Calculated properties

A (100) slab of GeSc2SeTe3 (Imm2) (8.7 Å thick layer) was studied in HSE06, where its E_vac − E_VBM equals 4.96 eV. Within HSE06, a sheet of HfSn2SSe5 is found to have an E_vac − E_VBM of 6.39 eV. Within HSE06@PBE, a free-standing 2D crystal of 3R-MoS2 (N = 3 layers) (remark: doubtful) is found to have an E_vac − E_VBM of 5.55 eV. Experimentally, MoS2 (2H monolayer, P63/mmc) has an ionisation energy of 6.02 eV (monolayer, UPS). A (11-20) slab of ordered In0.5Ga0.5P (P3m1) (6.1 Å thick layer) was studied in HSE06@PBE, where its E_vac − E_VBM equals 5.95 eV. Within HSE06, a (010) slab of In3PAsSb (Cm) (8.7 Å thick layer) is found to have an E_vac − E_VBM of 5.27 eV. A (110) slab of zinc-blende GaAs (12.2 Å thick layer) was studied in SCAN, where its E_vac − E_VBM equals 5.14 eV. Measurements on the (110) surface of GaAs (F-43m) find an ionisation energy of 5.49 eV ((110) face, photothreshold). Within PBE, the (100) surface of Pb3STe2 (I4/mmm) (11.1 Å film) is found to have an E_vac − E_VBM of 4.41 eV. Within PBEsol+D3(BJ), a free-standing 2D crystal of CdSnS2 (R3m) (1 monolayer) (remark: doubtful) is found to have an E_vac − E_VBM of 6.40 eV.